Task: estimate the SevenNet-0 (machine-learned potential) result for Hf₂Zr₄CN₅ (space group P3m1).
Answer: elastic stiffness c44 123.4 GPa, polycrystalline Poisson's ratio ν (Hill average) 0.319, isotropic aggregate V_P 6.627 km/s, transverse elastic wave velocity in the polycrystal 3.415 km/s and Debye temperature from elastic constants 494.0 K

Task: estimate the SevenNet-l3i5 (machine-learned potential) result for ordered ScIn₀.₅Al₀.₅O₃ (space group P6̄m2).
Answer: elastic stiffness c44 79.28 GPa

Q: What does DFT-PBE give for ordered Si₀.₅Ge₀.₅ (space group P3̄m1)?
A: The elastic stiffness c44 is 43.65 GPa.

Q: What does PET-MAD-S 1.6 (machine-learned potential) give for ordered In₀.₅Al₀.₅Sb (space group R3m)?
A: The elastic stiffness c44 is 19.76 GPa, the polycrystalline Poisson's ratio ν (Hill average) is 0.292, the empirically estimated Vickers hardness is 3.375 GPa, the isotropic aggregate V_P is 3.907 km/s, the transverse elastic wave velocity in the polycrystal is 2.119 km/s and the Debye temperature from elastic constants is 221.4 K.

Task: estimate the MACE-MPA-0 (machine-learned potential) result for GdLaSi₄ (space group I4̄m2).
Answer: elastic stiffness c44 47.35 GPa, polycrystalline Poisson's ratio ν (Hill average) 0.290, isotropic aggregate V_P 5.056 km/s, transverse elastic wave velocity in the polycrystal 2.747 km/s and Debye temperature from elastic constants 334.2 K

Q: What does MACE-MPA-0 (machine-learned potential) give for Fe2Pt3Mn3 (space group P4mm)?
A: The elastic stiffness c44 is 104.4 GPa, the polycrystalline Poisson's ratio ν (Hill average) is 0.213, the isotropic aggregate V_P is 4.037 km/s, the transverse elastic wave velocity in the polycrystal is 2.437 km/s and the Debye temperature from elastic constants is 336.0 K.

Task: estimate the MACE-MPA-0 (machine-learned potential) result for CdHg₂S₃ (space group P3m1).
Answer: elastic stiffness c44 12.63 GPa, polycrystalline Poisson's ratio ν (Hill average) 0.364, isotropic aggregate V_P 3.320 km/s, transverse elastic wave velocity in the polycrystal 1.536 km/s and Debye temperature from elastic constants 172.0 K

Q: What does WC give for gold?
A: The elastic stiffness c44 is 35.06 GPa, the polycrystalline Poisson's ratio ν (Hill average) is 0.435, the isotropic aggregate V_P is 3.283 km/s, the transverse elastic wave velocity in the polycrystal is 1.112 km/s and the Debye temperature from elastic constants is 146.1 K.
When Au (Fm-3m) is measured, the C44 is 42.4 GPa (cubic, 298 K), the Poisson's ratio is 0.42 (fcc), the longitudinal speed of sound is 3240 m/s (293 K, hard-drawn), the transverse speed of sound is 1.2 km/s (polycrystal, 295 K) and the Debye temperature is 170 K (approximate).